ZrWCSi (R3m, #160) by SOGGA11 → DOS within ~0.2 eV of EF 0.316 states/eV per atom, average Fermi velocity 3.175 10⁵ m/s
1T-TiTe2 by PBEsol+DMFT → long-time d-shell moment in the paramagnet (maximum over sites) 0.126 Bohr magnetons, largest unscreened (instantaneous) d-shell local moment 1.547 Bohr magnetons, quasiparticle mass enhancement 1.148
Na2SrSiSe4 (I-42m, #121) by DFT (PBEsol) → ΔEf -1.11 eV/atom
Cu2CrI6 (R3) by rev-vdW-DF2 → ΔEf -0.49 eV/atom
IrSbTe (P213) by DFT (PBEsol) → hole effective mass (harmonic mean over directions) 0.274 m_0
HfBr2I2 (Cmmm), on the lattice of PtBr2I2 by HSEsol → calculated smallest valence-to-conduction band gap at the same k-point 1.556 eV
beta-AgGaO2 by r2SCAN meta-GGA → a-axis lattice constant 5.526 Å, unit-cell edge length b 7.177 Å, lattice parameter c 5.527 Å, ρ 6.352 g cm⁻³, average nearest-neighbor distance ⟨dNN⟩ 1.963 Å, shortest Ga nearest-neighbour distance 1.843 Å; vs measured: a = 5.562, b = 7.147, c = 5.469 Å (293 K, diffraction, on the paper's own axes)
C7H3F2N (P21/m), at 6 GPa by rVV10 (remark: doubtful) → hole effective mass (harmonic mean over directions) 2.051 m_0